Computed values

compound & symmetry & case & method & remark & result & measured \\
\hline
Sc8Ge2N2Se3S & C2/m & - & BEEF-vdW & - & V/N 18.3 Å³/atom & - \\
YCoGe & P63/mmc & - & MACE-MPA-0 (machine-learned potential) & - & ΔHf -0.60 eV per atom & - \\
trizinc diantimonide & P-3m1 & - & hybrid DFT (HSE06) & doubtful: it includes the strain energy of another functional's geometry & ΔHf 0.01 eV per atom & Zn3Sb2 (phase not stated): formation enthalpy = -30.5 kJ/mol (298 K) \\
AgCu2Sb4 & R-3m & - & DFT (PBEsol) & - & V/N 21.8 Å³/atom & - \\
TiAlSe3 & Pnma & - & SOGGA & doubtful: it includes the strain energy of another functional's geometry & ΔHf -0.80 eV per atom & - \\
Ti8C2N3 & C2/m & - & hybrid DFT (HSE06) & - & calculated band gap Eg 0.00 eV & - \\
RbBrF & I4/mmm & - & hybrid DFT (HSE06) & - & calculated minimum direct band gap 3.767 eV; directionally averaged hole effective mass (harmonic mean) 2.205 m_e & - \\
Nb6Cr & C2/m & - & DFT (r2SCAN) & - & cell parameter a 10.23 Å; lattice parameter b 3.232 Å; lattice constant c 7.317 Å; mass density 8.480 g/cm3; average nearest-neighbor distance ⟨dNN⟩ 2.726 Å; β (conventional cell) 99.30 ° & - \\
Al4SnGeTe2 & I-4 & +2.4% uniaxial strain along [110], other dimensions held & DFT (PBEsol) & - & conduction-band effective mass 0.13 m_e & - \\
TiMoTaC3 & P3m1 & pressure: 16 GPa & DFT (LDA) & - & mean density of states in a window of roughly ±0.2 eV centred on EF 0.379 states/eV per atom & - \\
FeTe5 & Cmmm & - & DFT (PBEsol) & - & mean density of states in a window of roughly ±0.2 eV centred on EF 0.844 states/eV per atom; degree of spin polarisation around EF -35.38 %; largest local spin magnetic moment μ_spin 1.773 Bohr magnetons; μ_orb of the most magnetic element 0.159 Bohr magnetons & - \\
Fr2NaLiSe2 & P-4m2 & +1.5% uniaxial strain along [100] & sX-LDA & - & absorption edge at α = 10 μm⁻¹ 3.378 eV; reflectivity at 589 nm 15.51 %; refractive index at a wavelength of 589 nm 2.299; 589 nm extinction coefficient 0.001; refractive index at a wavelength of 193 nm 1.551; 193 nm extinction coefficient 1.313 & - \\
CaGe2O5 & P-1 & - & hybrid DFT (HSE06) & - & calculated minimum direct band gap 4.605 eV; directionally averaged hole effective mass (harmonic mean) 2.617 m_e; median optical excitation energy 12.05 eV & - \\
La2NiSnO6 & P4/mmm & at 1.5 GPa & DFT (r2SCAN) & - & relative volume change -0.836 % & - \\
cesium silicofluoride & Fm-3m & - & DFT (r2SCAN) & - & min. optical phonon freq. at Γ (imag. as negative) 65.84 cm^-1; average high-frequency dielectric constant 1.967; zero-frequency electronic refractive index (directional average) 1.403; birefringence n∥ − n⊥ relative to the optic axis 0.000 & refractive index = 1.38 (at 589.3 nm) \\
CaAuSb & P63mc & (10-10)-plane biaxial strain: +0.8% & LAK & - & mean density of states in a window of roughly ±0.2 eV centred on EF 0.046 states/eV per atom & - \\
CdBH5 & C2/c & (001)-plane biaxial strain: -1.5% & DFT (PBEsol) & - & V/N 9.4 Å³/atom & - \\
ZrSnSe2S2 & P-4 & - & DFT (PBEsol) & - & conduction-band effective mass 0.66 m_e & - \\
Ba2PbUO6 & Fm-3m & - & DFT (r2SCAN) & - & V/N 18.0 Å³/atom & - \\
Zr2Pt2GaBi & I-42d & (110)-plane biaxial strain: +2% & r2SCAN+D3(BJ)-ATM & - & directionally averaged hole effective mass (harmonic mean) 0.396 m_e; total energy per atom referenced to zero strain 11.74 meV per atom; direction-averaged in-plane stress σip (positive for tension) 4.289 GPa & - \\
magnesium dicarbide & P42/mnm & (001)-plane biaxial strain: +0.8% & DFT (r2SCAN) & - & V/N 12.8 Å³/atom & - \\
Zr3Nb3Ir2 & Pmm2 & shear strain of +3.38% between the [100] and [001] directions & DFT (r2SCAN) & - & average nearest-neighbor distance ⟨dNN⟩ 2.670 Å; smallest first-neighbour distance of niobium 2.595 Å; longest Nb bond length in the first coordination shell 3.263 Å & - \\
CoPd2Sb8 & P-1 & - & DFT (r2SCAN) & - & mean density of states in a window of roughly ±0.4 eV centred on EF 0.400 states/eV per atom & - \\
AuIn2 & Fm-3m & - & DFT (PBEsol) & - & V/N 23.3 Å³/atom & volume = 22.91 Å³/atom (diffraction) \\